When BaCO3 (Pnma) is measured, the volume is 15.22 Å³/atom (diffraction). We ran DFT (r2SCAN) on post-aragonite barium carbonate and found that its volume is 13.3 Å³/atom.

When LuPd2B2C (space group I4/mmm) is calculated with DFT (r2SCAN), the density is 9.40 g/cm³, the energy above competing phases is 132 meV/atom, the cohesive energy is 5.90 eV/atom and the states at Fermi level is 0.46 per eV per atom.

Measurements on Ga (Cmcm) find a volume of 18.63 Å³/atom (220 K, diffraction). We ran DFT (r2SCAN) on Ga (space group Fm-3m) and found that its volume is 17.8 Å³/atom.

When Rb2(NO2)Cl (space group Pmn2_1) is calculated with HSE06+D3, the calculated band gap is 4.57 eV.

We ran DFT (r2SCAN) on MgHg2 (space group Fddd) and found that its density is 10.76 g/cm³, its cohesive energy is 1.01 eV/atom and its states at Fermi level is 0.299 per eV per atom.

We ran DFT (r2SCAN) on NaLu2AgO4 (space group P-3m1) and found that its calculated band gap is 3.04 eV.

We ran DFT (r2SCAN) on NbOsB2 (space group Amm2) and found that its net magnetic moment is 0.00 μB/atom.

We ran DFT (r2SCAN) on Na3TbCd2Pb2 (space group Fmm2) and found that its volume is 26.0 Å³/atom.

We ran DFT (r2SCAN) on potassium sulfite (space group P-3m1) and found that its calculated band gap is 5.36 eV.

We ran rev-vdW-DF2 on SrCu2O3 (space group Cmmm) and found that its formation energy is -1.47 eV/atom.

When SrHgTi2O6 (space group Pmc21) is calculated with DFT (r2SCAN), the net magnetic moment is 0.00 μB/atom.

When barium magnesium carbonate (space group R-3m) is calculated with DFT (r2SCAN) (remark: without LO-TO splitting), the highest zone-center phonon frequency is 1462 cm-1.

When YInO3 (space group R-3) is calculated with hybrid DFT (HSE06), the formation energy is -2.62 eV/atom.

When thortveitite-type Ca2As2O7 (space group C2/m) is calculated with DFT (r2SCAN), the density is 3.59 g/cm³, the energy above competing phases is 9 meV/atom and the cohesive energy is 4.98 eV/atom.

We ran DFT (r2SCAN) on Tl2Te3 (space group Pnma) and found that its electronic permittivity is 15.49, its lowest optical vibration at Γ is -11 cm⁻¹ and its highest vibration at Γ, with the longitudinal shift is 155 cm⁻¹.

We ran DFT (r2SCAN) on Cs2PtS2 (space group Immm) and found that its calculated least direct gap is 1.90 eV.

We ran DFT (r2SCAN) on BaPd3Al2 (space group P6/mmm) and found that its net magnetic moment is 0.00 μB/atom.

We ran DFT (r2SCAN) on LiAu4 (space group I4/m) and found that its volume is 16.8 Å³/atom.

When LaCoGe (space group P4/nmm) is calculated with DFT (PBEsol) (remark: the magnetic order is undecided), the net magnetic moment is 0.12 μB/atom.

We ran r2SCAN, from the Fermi surface on NbV2 (space group P6_3/mmc) and found that its mean plasma frequency is 2.42 eV.

When CaCu (space group Cmcm) is calculated with r2SCAN, from the Fermi surface, the mean plasma frequency is 5.00 eV.

When CaSnP2S6 (space group P21) is calculated with hybrid DFT (HSE06), the calculated band gap is 2.85 eV.

When NaPtSb (space group F-43m) is calculated with DFT (r2SCAN), the formation energy is -0.40 eV/atom.

When LiAlSe2 (space group Pna21) is calculated with Boltzmann equation in r2SCAN, the share of the lattice thermal conductivity that is tunnelling between modes at 300 K by the Boltzmann equation in r2SCAN is 1 %, the mean lattice thermal conductivity in r2SCAN at 300 K is 9.17 W/(m K), the ratio of the best direction's lattice thermal conductivity to the worst's at 300 K by the Boltzmann equation in r2SCAN is 1.16, the lattice thermal conductivity in its worst direction at 300 K by the Boltzmann equation in r2SCAN is 8.55 W/(m K) and the mean width of the phonons, as a share of their frequency, at 300 K by the Boltzmann equation in r2SCAN is 1.2 %.

When HfPtGe (space group Pnma) is calculated with DFT (r2SCAN), the plasmonic quality −ε1/ε2 at 633 nm is 0.00, the reflectance at 633 nm is 53 %, the transmittance of daylight through a film 10 nm thick is 21 % and the contrast of the reflectance between polarisations at 633 nm is 8 points.

When LiTi2TcIn2 (space group P4/mmm) is calculated with linear response in PBEsol, the electron-phonon coupling λ is 0.61.

When LaSBr (space group P21/c) is calculated with DFT (r2SCAN), the net magnetic moment is 0.00 μB/atom.

When ScPSO7 (space group P1) is calculated with DFT (r2SCAN), the volume is 12.6 Å³/atom.

We ran r2SCAN+rVV10 on PdPbBi (space group P2_13) and found that its density is 11.33 g/cm³, its energy above competing phases is 74 meV/atom, its cohesive energy is 3.51 eV/atom and its states at Fermi level is 0.56 per eV per atom.

When Ti5O9(OH)2 (space group C2) is calculated with DFT (r2SCAN), the density is 3.67 g/cm³ and the cohesive energy is 6.21 eV/atom.

We ran DFT (r2SCAN) on Cd2Ge3O8 (space group C2/m) and found that its density-of-states mass of the electrons is 0.27 mₑ, its electron mass in the lightest direction is 0.26 mₑ, its electron mass in the heaviest direction is 0.28 mₑ, its electrons' distance to the next band at their edge is 3.98 eV, its density-of-states mass of the holes is 3.73 mₑ and its hole mass in the lightest direction is 1.16 mₑ.

We ran hybrid DFT (HSE06) on potassium peroxide (space group Immm) and found that its calculated band gap is 3.91 eV.